DFT results

Q: What does HSE give for La4 O12 Zr3 in R-3?
A: The calculated Eg^dir is 5.55 eV.

Q: What does HSE give for Ag2 Cd1 O4 in I41/amd?
A: The calculated Eg^dir is 2.27 eV and the calculated Eg^SOC is 1.99 eV.

Q: What does HSE give for Ca4B6O13 in I-43m?
A: The calculated Eg^dir is 6.83 eV, the ρ_calc is 2.93 g/cc and the energy above the convex hull of competing phases is 92 meV atom⁻¹.

Task: estimate the HSE result for O4 Pb1 Zr1 in P2/c.
Answer: calculated Eg^dir 3.45 eV and calculated Eg^SOC 3.31 eV

Task: estimate the HSE result for Li2CaGeO4 (lithium calcium germanate) in I-42m.
Answer: calculated Eg^dir 6.24 eV and calculated Eg^SOC 6.17 eV

Q: What does HSE give for As1 Cu1 Ga2 Te2 in Cc?
A: The calculated Eg^dir is 1.07 eV, the calculated Eg^SOC is 0.88 eV, the ρ_calc is 5.66 g/cc and the energy above the convex hull of competing phases is 36 meV atom⁻¹.

Q: What does HSE give for MgSb2Te4 in R-3m?
A: The calculated Eg^dir is 0.95 eV and the calculated Eg^SOC is 0.67 eV.

Q: What does HSE give for Hf1 Li2 O6 Te1 in R3?
A: The calculated Eg^dir is 5.60 eV, the ρ_calc is 6.53 g/cc and the energy above the convex hull of competing phases is -4 meV atom⁻¹.

Task: estimate the HSE result for V2SiO7 in Pa-3.
Answer: calculated Eg^dir 3.92 eV

Task: estimate the r²SCAN result for As1 Cu1 Ga2 Se2 in Cm.
Answer: calculated Eg^dir 0.45 eV

Q: What does HSE give for wolframite-type magnesium tungsten oxide in P2/c?
A: The calculated Eg^dir is 4.93 eV.
Measurements on it find a band gap of 4.06 eV (wolframite, direct, optical absorption).

Task: estimate the HSE06+D3 result for Bi1 S3 Sb1 in Pnma.
Answer: calculated Eg^dir 1.62 eV, calculated Eg^SOC 1.28 eV, ρ_calc 6.09 g/cc and energy above the convex hull of competing phases 2 meV atom⁻¹

Task: estimate the HSE result for SrZrO3 (SZO) in Cmcm.
Answer: calculated Eg^dir 5.12 eV, ρ_calc 5.45 g/cc and energy above the convex hull of competing phases 7 meV atom⁻¹
Experiment gives SrZrO3 (Pnma) a density of 5.52 g/cm³ (theoretical (X-ray) density, alternative report).

Task: estimate the HSE result for Rb2MnO4 in Pnma.
Answer: calculated Eg^dir 1.90 eV

Task: estimate the HSE result for chalcopyrite cadmium germanium phosphide.
Answer: calculated Eg^dir 1.68 eV, ρ_calc 4.56 g/cc and energy above the convex hull of competing phases -13 meV atom⁻¹
Experiment gives it a band gap of 1.72 eV (chalcopyrite) and a density of 4.48 g/cm³ (chalcopyrite).

Task: estimate the HSE result for luzonite-type In0.25Ga0.75N.
Answer: calculated Eg^dir 2.16 eV, ρ_calc 6.40 g/cc and energy above the convex hull of competing phases 74 meV atom⁻¹
In experiments on In0.25Ga0.75N (alloy, wurtzite, P63mc), the band gap is 2.71 eV (film, spectroscopic ellipsometry).

Task: estimate the HSE result for Ba1 In2 O4 in Pnma.
Answer: calculated Eg^dir 3.49 eV
Experimentally, Ba1 In2 O4 (monoclinic, P21/c) has a band gap of 2.8 eV (powder, diffuse reflectance).

Task: estimate the HSE result for Pb1 S4 Tm2 in Pnma (remark: 4f levels left out).
Answer: calculated Eg^dir 3.21 eV and calculated Eg^SOC 2.71 eV

Task: estimate the HSEsol result for Cu2 Mo1 O4 in I41/amd.
Answer: calculated Eg^dir 2.80 eV, ρ_calc 4.60 g/cc and energy above the convex hull of competing phases 53 meV atom⁻¹

Q: What does HSE give for La2 Nb1 O5 in Pnma?
A: The calculated Eg^dir is 1.76 eV, the calculated Eg^SOC is 1.47 eV, the ρ_calc is 5.79 g/cc and the energy above the convex hull of competing phases is 74 meV atom⁻¹.

Q: What does HSE give for Cs2ZrO3 (caesium zirconate) in Cmcm?
A: The calculated Eg^dir is 5.42 eV.

Task: estimate the HSE result for LiPN2 in I-42d.
Answer: calculated Eg^dir 6.04 eV

Q: What does r2SCANh give for Cs3 I7 In2 in C2/m?
A: The calculated Eg^dir is 2.65 eV, the calculated Eg^SOC is 2.49 eV, the ρ_calc is 3.63 g/cc and the energy above the convex hull of competing phases is 56 meV atom⁻¹.

Task: estimate the HSE result for Nb1 O6 Pm1 Ti1 in P312 (remark: 4f levels left out).
Answer: calculated Eg^dir 5.09 eV and calculated Eg^SOC 5.09 eV